| formula | symmetry | system | measured | functional | remark | result |
|---|---|---|---|---|---|---|
| TiGe2O6 | C2 | (001) surface, 5.9 Å film | - | GGA-PBE | - | IP 7.77 eV |
| LuIn$_{3}$ | Pm$\bar{3}$m | (111) slab, 5.2 Å slab | - | GGA-PBEsol | - | work function φ 3.74 eV |
| InGa2AlO6 | R3 | - | - | GGA-PBE | - | unit cell dimension a 5.143 Å; c lattice constant 13.65 Å |
| Cd8SSeTe6 | #25 | neutral point defect V(Te) (site 1 of 3), pure-element reservoirs, 32-atom supercell | - | GGA-PBE | doubtful | E$_{form}$ 2.28 eV |
| Sc2TiSiO7 | Cm | (010) surface, 13.0 Å film | - | MACE-MPA-0+D3(BJ) (machine-learned potential) | - | surface energy per unit area 1.58 J m⁻² |
| NaCl-type LaSb | - | (001) slab, 9.8 Å slab | - | GGA-PBE | - | surface energy per unit area 0.49 J m⁻² |
| InAlN$_{2}$ | P3m1 | neutral missing aluminum atom (VAl), periodic cell with 36 atoms | Al0.5In0.5N (alloy, wurtzite, P63mc): optical gap = 2.56 eV (film, sputtered on sapphire, degenerate n-type 10^20-10^21 cm-3, Burstein-Moss shifted) | r²SCAN | - | calculated largest eigenvalue gap in the neighborhood of the Fermi level 0.595 eV; calculated ε(lowest unoccupied) − ε(highest occupied) 0.156 eV |
| CaPd$_{2}$Ge$_{2}$ | I4/mmm | - | a = 4.322, c = 9.967 Å (ThCr2Si2-type tetragonal, 300 K, powder XRD) | GGA-PBE | - | unit cell dimension a 4.351 Å; c lattice constant 10.19 Å |